Calculated properties

Compound  Symmetry  System  Theory  Remark  Computed min. direct gap [eV]  lab value
(1 0 0)-oriented TeSe surface  C2, no. 5  16.7 Å film  DFT (PBE)  doubtful: the gap is so narrow that the bands may be crossed or inverted  0.342  bulk Se0.5Te0.5 (alloy, P3121): optical gap = 0.75 eV (approximate, nominal composition, optical absorption)
(1 1 0)-oriented Pb3S2Se surface  I4/mmm, no. 139  9.0 Å film  LAK  -  1.292  -
AsPS3  P21/c  sheet, 2 layers  r²SCAN+D4  -  2.412  -
(1 0 0)-oriented Si2CN4 surface  Aea2, no. 41  5.5 Å film  HSE06@PBE  -  5.054  -
LaSbO4  Pbcn  -  r²SCAN+D3(BJ)  -  3.886  -
Bi3SbS2Te4  Cm, no. 8  -  r²SCAN+D3(BJ)  -  0.555  -
(1 0 0)-oriented theta-alumina surface  -  17.4 Å film  HSE06+D3(BJ)  -  6.152  bulk Al2O3 (α, R-3c): band gap = 8.7 eV (single crystal)
ordered InSe0.5S0.5  R3m, no. 160  ultrathin sheet, 1 layer  BLYP+D3  -  1.348  -
(0 1 0)-oriented monoclinic zirconia surface  -  10.4 Å film  DFT-LDA  doubtful: the cell's symmetry or starting geometry may have kept it from a lower structure  2.085  bulk ZrO2 (monoclinic, P21/c): smallest direct gap = 5.3 eV (electron energy loss spectroscopy)
(0 1 0)-oriented ordered Hf0.5Zr0.5O2 surface  P21/m, no. 11  7.1 Å film  DFT (PBEsol)  -  3.600  -
ordered K0.5Rb0.5Au  Fm-3m, no. 225  -  HSE06 hybrid DFT  -  1.846  -
GeSi3  P3m1  -  HSE06 hybrid DFT  -  1.381  -
HfSiC2  R3m, no. 160  -  HSE06@PBE  -  2.122  -
(1 1 0)-oriented 3C-silicon carbide surface  -  13.9 Å film, hydrogen-capped  HSE06@PBE  -  2.676  bulk SiC (3C, F-43m): smallest direct gap = 6.0 eV (298 K)
(11-20)-oriented ordered GaAs0.5Sb0.5 surface  P3m1, no. 156  8.4 Å film  HSE06+D4  -  1.815  bulk GaAs0.5Sb0.5 (alloy, F-43m): band gap = 0.81 eV
SrCaSi  Pnma, no. 62  -  DFT (PBE)  -  0.407  -
ordered Ga0.4Al0.6As  Cm, no. 8  -  DFT-LDA  -  0.964  -
orthorhombic ruthenium ditelluride  -  -  HSEsol  -  1.726  -
(10-10)-oriented 2H-zinc selenide surface  -  13.8 Å film  GLLB-SC  -  2.898  bulk ZnSe (wurtzite, P63mc): band gap = 2.83 eV (300 K, direct)
(0 1 0)-oriented InSc2BN4 surface  Cm, no. 8  5.2 Å film  HSEsol  doubtful: the cells may differ in a second way, such as a distortion that only some of them made, so their differences needn't come from the stated change  1.725  -
lithium bismuthate (LiBiO3)  R-3c, no. 167  (11-20)-oriented surface, 5.5 Å film  DFT-LDA  -  0.227  bulk LiBiO3 (Pccn): optical gap = 1.8 eV (diffuse reflectance)
ordered MoTe1.5S0.5  Cm, no. 8  -  rev-vdW-DF2  -  0.951  -
AlBN2  R3m  (11-20) surface, 7.2 Å film  HSE06@PBE  -  3.546  -
GaAlS3  Cc  (010) surface, 12.8 Å film  DFT (PBEsol)  -  2.144  -